Simulation summary

α-GeTe [R3m, rhombohedral]
functional: r2SCAN
lattice constant a: 4.187 angstrom
lattice parameter c: 11.01 angstrom
mass density: 5.966 g/cm^3
average nearest-neighbor distance: 2.816 angstrom
shortest center-to-vertex distance in the Ge coordination polyhedron: 2.816 angstrom
longest Ge–neighbour distance in the first coordination sphere: 3.287 angstrom
expt.: a = 4.16, c = 10.677 Å (powder XRD), density 6.2 g/cm³ (approximate)

L12 Ni₃Si
functional: PBEsol
lattice constant a: 3.461 angstrom
mass density: 8.178 g/cm^3
average nearest-neighbor distance: 2.447 angstrom
shortest center-to-vertex distance in the Si coordination polyhedron: 2.447 angstrom
longest Si–neighbour distance in the first coordination sphere: 2.447 angstrom
expt.: a = 3.506 Å, density 7.9 g/cm³ (cubic)

InGaP₂ [P3m1, trigonal], +1.2% [0001] uniaxial strain
functional: PBEsol
lattice constant a: 3.973 angstrom
lattice parameter c: 6.670 angstrom
mass density: 4.488 g/cm^3
average nearest-neighbor distance: 2.413 angstrom
shortest center-to-vertex distance in the Ga coordination polyhedron: 2.371 angstrom
longest Ga–neighbour distance in the first coordination sphere: 2.416 angstrom

CaF2-type PtAl₂
functional: PBEsol
lattice constant a: 5.896 angstrom
mass density: 8.069 g/cm^3
average nearest-neighbor distance: 2.553 angstrom
expt.: a = 5.92 Å (cF12), density 7.963 g/cm³ (X-ray)

VNbCN [R3m, rhombohedral]
functional: PBEsol
lattice constant a: 3.031 angstrom
lattice parameter c: 14.76 angstrom
mass density: 7.210 g/cm^3
average nearest-neighbor distance: 2.098 angstrom

NaNCO [R3m, rhombohedral], biaxially strained by -1% in the (112̄0) plane
functional: r2SCAN
lattice constant a: 3.543 angstrom
lattice parameter c: 14.92 angstrom
mass density: 1.978 g/cm^3
average nearest-neighbor distance: 1.500 angstrom
shortest center-to-vertex distance in the Na coordination polyhedron: 2.406 angstrom
longest Na–neighbour distance in the first coordination sphere: 2.441 angstrom
expt.: unstrained NaNCO (F5_1 type, R3m): density 1.937 g/cm³; unstrained NaNCO (R3m): a = 3.576, c = 15.1 Å

chalcopyrite LiGaTe2 [I-42d]
functional: PBEsol
lattice constant a: 6.318 angstrom
lattice parameter c: 11.77 angstrom
mass density: 4.693 g/cm^3
average nearest-neighbor distance: 2.649 angstrom
average distance from Li to its 4 nearest neighbors: 2.728 angstrom
expt.: a = 6.338, c = 11.701 Å (chalcopyrite, 300 K, powder XRD)

AlZrCN [R3m, rhombohedral]
functional: r2SCAN
lattice constant a: 3.182 angstrom
lattice parameter c: 15.03 angstrom
mass density: 5.452 g/cm^3
average nearest-neighbor distance: 2.190 angstrom

LiZnPS4 [I-4], at 4.5 GPa
functional: PBEsol
lattice constant a: 5.483 angstrom
lattice parameter c: 8.655 angstrom
mass density: 2.955 g/cm^3
average nearest-neighbor distance: 2.111 angstrom
shortest center-to-vertex distance in the S coordination polyhedron: 2.039 angstrom
longest S–neighbour distance in the first coordination sphere: 2.305 angstrom
expt.: LiZnPS4 (I-4) at ambient pressure: a = 5.738, c = 8.914 Å (diffraction)

AlBAs₂ [R3m, rhombohedral], at 20 GPa
functional: PBEsol
lattice constant a: 3.417 angstrom
lattice parameter c: 18.18 angstrom
mass density: 5.084 g/cm^3
average nearest-neighbor distance: 2.079 angstrom
shortest center-to-vertex distance in the B coordination polyhedron: 1.989 angstrom
longest B–neighbour distance in the first coordination sphere: 2.063 angstrom

NaCl-type ScBi
functional: PBEsol
lattice constant a: 5.943 angstrom
mass density: 8.034 g/cm^3
average nearest-neighbor distance: 2.972 angstrom
average distance from Bi to its 6 nearest neighbors: 2.972 angstrom
expt.: a = 5.954 Å (NaCl type, X-ray diffraction)

rock-salt SrTe, biaxially strained by +3.6% in the (111) plane
functional: PBEsol
lattice constant a: 6.693 angstrom
mass density: 4.783 g/cm^3
average nearest-neighbor distance: 3.347 angstrom
shortest center-to-vertex distance in the Sr coordination polyhedron: 3.347 angstrom
longest Sr–neighbour distance in the first coordination sphere: 3.347 angstrom
lattice strain Δd/d0 of the (111) planes: -3.423 %
expt.: unstrained SrTe (rock salt, Fm-3m): a = 6.65 Å; unstrained SrTe (rock-salt, Fm-3m): density 4.83 g/cm³

Ti₂AlN [P6₃/mmc, hexagonal]
functional: PBEsol
lattice constant a: 2.965 angstrom
lattice parameter c: 13.53 angstrom
mass density: 4.409 g/cm^3
average nearest-neighbor distance: 2.250 angstrom
shortest center-to-vertex distance in the Ti coordination polyhedron: 2.062 angstrom
longest Ti–neighbour distance in the first coordination sphere: 2.062 angstrom
expt.: a = 2.999, c = 13.65 Å, density 4.3 g/cm³ (hexagonal H phase, calculated from lattice parameters)

CdO [Fm-3m], at 4 GPa
functional: r2SCAN
lattice constant a: 4.666 angstrom
mass density: 8.394 g/cm^3
average nearest-neighbor distance: 2.333 angstrom
shortest center-to-vertex distance in the Cd coordination polyhedron: 2.333 angstrom
longest Cd–neighbour distance in the first coordination sphere: 2.333 angstrom
volumetric change: -2.505 %
expt.: CdO (Fm-3m) at ambient pressure: a = 4.7 Å; CdO (rock salt, Fm-3m) at ambient pressure: density 8.2386 g/cm³ (300 K, X-ray density)

B19 WIr, biaxially strained by +0.75% in the (001) plane
functional: PBEsol
lattice constant a: 4.474 angstrom
b lattice parameter: 2.777 angstrom
lattice parameter c: 4.785 angstrom
mass density: 21.01 g/cm^3
average nearest-neighbor distance: 2.729 angstrom
shortest center-to-vertex distance in the W coordination polyhedron: 2.729 angstrom
expt.: WIr (Pmma): a = 4.452, b = 2.76, c = 4.811 Å (on the paper's own axes)

Ba₂N [R3̄m, rhombohedral]
functional: r2SCAN
lattice constant a: 4.013 angstrom
lattice parameter c: 22.95 angstrom
mass density: 4.492 g/cm^3
average nearest-neighbor distance: 2.754 angstrom
shortest center-to-vertex distance in the N coordination polyhedron: 2.754 angstrom
longest N–neighbour distance in the first coordination sphere: 2.754 angstrom
expt.: a = 4.029, c = 22.425 Å (293 K, diffraction)